Simulation summary

Crystal  Symmetry  System  Method  Remark  Result  experiment
AlBNSb  R3m, #160  zinc-for-aluminum substitution (ZnAl), 1 in 7  GGA-PBE  -  near-Fermi-level density of states (DOS, window half-width ≈ 0.4 eV) 0.123 states/eV per atom  -
CdCl2-type cobalt chloride  R-3m, #166  sheet, 3 layers  r²SCAN+rVV10  -  largest local magnetic moment (spin contribution) 2.603 μ_B  -
ordered PtS0.5Se1.5  Pm, #6  -  vdW-DF-C09  -  near-Fermi-level density of states (DOS, window half-width ≈ 0.4 eV) 0.235 states/eV per atom  -
Y3ThN4  Pm-3m, #221  -  PET-MAD-S 1.6 (machine-learned potential)  -  G_VRH 105.7 GPa; E_Hill 255.6 GPa; Γ-point frequency of the computational cell's topmost phonon branch 368.5 cm-1; energy of mixing ΔE_mix (reference states: ThN and YN, both in space group Fm-3m) 21.95 meV/atom; ν_VRH 0.209; longitudinal sound velocity vl (polycrystalline) 6.200 km s⁻¹  -
ScCd3(0001) surface  P63/mmc, #194  9.6 Å film  rev-vdW-DF2  doubtful  near-Fermi-level density of states (DOS, window half-width ≈ 0.2 eV) 0.713 states/eV per atom  -
MgCdAl4O8  F-43m, #216  -  GGA-PBEsol  -  hole conductivity effective mass (directional harmonic mean) 1.068 m₀  -
corundum-type Ti2O3  R-3c  (0001) surface, 6.9 Å film  GGA-PBE  doubtful: it includes the strain energy of another functional's geometry  specific surface energy 1.59 J/m^2  -
HfZrNbN3  P21/m, #11  -  MACE-MPA-0 (machine-learned potential)  -  B0 266 GPa  -
α-gallium oxide  R-3c, #167  -  SevenNet-l3i5 (machine-learned potential)  -  average volume per atom 10.1 Å3/atom  Ga2O3 (C2/m): volume = 10.44 Å³/atom (273 K, diffraction)
Co2CrSi Heusler alloy(110) surface  -  6.0 Å film  GGA-PBE  -  specific surface energy 2.16 J/m^2  -
GeSc2SeS3  Imm2  -  DFT-LDA  doubtful: it includes the strain energy of another functional's geometry  formation energy from the elements -1.41 eV per atom  -
GaSe  -  neutral Se vacancy in a sheet, 36-atom cell  r²SCAN  -  ionization potential 5.63 eV  -